Formula & Space group & System & expt. & Functional & Result \\
\hline
rhombohedral Nb9Ta6Ba2O32 & R-3 & - & - & r2SCAN meta-GGA & formation energy -3.0 eV/atom \\
monoclinic CuB3S4 & C2/m & - & - & r2SCAN meta-GGA & energy above competing phases 46 meV/atom \\
orthorhombic Fe2SiO4 & Pnma & - & volume 10.97 Å³/atom (293 K, diffraction) & r2SCAN+U & volume 11 Å³/atom \\
tetragonal DyCa4O5 & I4/m & - & - & HSE06 hybrid DFT & formation energy -2.9 eV/atom \\
trigonal SnIn4KTe6 & P-3m1 & - & - & r2SCAN+rVV10 & volume 31 Å³/atom \\
rhombohedral Al3MnSb3Se & R3m & - & - & HSE06 hybrid DFT & lead of parallel spins over the best other order -23 meV per magnetic atom \\
monoclinic Fe3GdO6 & P2_1/c & - & - & r2SCAN meta-GGA & magnetic moment 0.0 μB/atom \\
Pd8SiS & P-4 & - & - & r2SCAN meta-GGA & shear modulus 35 GPa; Young's modulus 98 GPa \\
inverse perovskite Ba3GeO & Pnma & - & - & r2SCAN meta-GGA & shear modulus 22 GPa; Young's modulus 56 GPa \\
tetragonal Be4RuFe5Si6 (101) & I4/mmm & NSP calculation & - & r2SCAN meta-GGA & surface energy 2.2 J/m2 \\
monoclinic GeSbSe & C2/m & - & - & r2SCAN+rVV10 & bulk modulus 25 GPa \\
hexagonal Be3Pt2Sc & P6/mmm & - & - & a calculation of the electrons' pair interaction (RPA screening on LDA's bands, with Morel-Anderson retardation) & Coulomb repulsion μ* for phonons of 25 meV 0.10 \\
1T-GeS2 & P-3m1 & - & GeS2 (I-42d): volume 22.88 Å³/atom (diffraction) & r2SCAN+rVV10 & volume 20 Å³/atom \\
CsFe4Te4 & Pmmm & - & - & r2SCAN meta-GGA & largest atomic moment 3.16 μB; magnetisation 0.00 T; lead of parallel spins over the best other order -140 meV per magnetic atom \\
cubic Ni3Zr3Sb4 & I-43d & - & - & r2SCAN meta-GGA & density 8.28 g/cm³; energy above competing phases 16 meV/atom; cohesive energy 4.84 eV/atom \\
rhombohedral Th4Sm2LaN7 & R-3m & - & - & r2SCAN meta-GGA & formation energy -1.7 eV/atom \\
tetragonal ordered Hg0.5Zn0.5Se & P4_122 & - & - & r2SCAN meta-GGA & magnetic moment 0.0 μB/atom \\
tetragonal Pd2NiTi & P4/mmm & - & - & r2SCAN meta-GGA & formation energy -0.5 eV/atom \\
hexagonal TaC (10-11) & P6_3/mmc & - & TaC (phase not stated): mean surface energy 1.29 J/m² (1373 K) & r2SCAN meta-GGA & surface energy 2.5 J/m2 \\
NH4In4I5 & P-4 & - & - & r2SCAN meta-GGA & formation energy -0.5 eV/atom \\
tetragonal HfCaH4 & I4_1/amd & - & - & r2SCAN meta-GGA & volume 10 Å³/atom \\
InGa3O6 & Cm & - & In0.5Ga1.5O3 (alloy, monoclinic beta-Ga2O3 type (dominant), C2/m): band gap 4.55 eV (film) & HSE06 hybrid DFT & computed least direct gap 3.61 eV \\
tetragonal ReF4 & I4/mmm & - & ReF4 (phase not stated): density 7.49 g/cm³ & optB86b-vdW & density 7.03 g/cm³; energy above competing phases 235 meV/atom \\
PbCu2MgSnTe4 & Cm & - & - & r2SCAN+rVV10 & volume 28 Å³/atom \\